C6H4S4 [P2_1/c, no. 14] (at 4.5 GPa) was studied in SG4, where its computed minimum direct energy gap equals 0.792 eV. KVCl6 [F-43m, no. 216] (+2% [111] uniaxial strain, lateral dimensions fixed) was studied in GGA-PBEsol, where its computed minimum direct energy gap equals 0.740 eV. RbNa2VO4 [I-42m] (on the lattice of KNa2VO4) was studied in HSE06, where its computed minimum direct energy gap equals 5.644 eV. Within DD-r2SCANH, Rb2TeO2F4 [I4/m, no. 87] (-1.5% [100] uniaxial strain) is found to have a computed minimum direct energy gap of 8.719 eV and a median optical excitation energy of 19.04 eV. Within HSE06, Ag5F4Br [I4/m, no. 87] is found to have a computed minimum direct energy gap of 1.871 eV. Measurements on BaSi2 (Pnma) find a smallest direct gap of 1.39 eV (film, 500 nm, 295 K, direct absorption edge from photocurrent spectrum). cubic barium silicide was studied in HSE06, where its computed minimum direct energy gap equals 0.384 eV. Rb2SiH6 [Fm-3m, no. 225] (-3% equibiaxial strain in (111)) was studied in mTASK, where its computed minimum direct energy gap equals 7.171 eV. Within HSE06, SrZrN2 [I-42d, no. 122] (at 1.5 GPa) is found to have a computed minimum direct energy gap of 3.518 eV and a harmonic average of the effective mass of holes over crystal directions of 1.061 mₑ. Within HSE06, CaB2F8 [P-3m1, no. 164] is found to have a computed minimum direct energy gap of 10.47 eV. Within r²SCAN, Cs2LiRhF6 [P-3m1, no. 164] (+1% [11-20] uniaxial strain) is found to have a computed minimum direct energy gap of 2.817 eV. C3H9ClSi [P2_1/m, no. 11] was studied in HSE12s, where its computed minimum direct energy gap equals 7.322 eV. Sr2SOCl2 [C2] was studied in HSE12s, where its computed minimum direct energy gap equals 3.979 eV.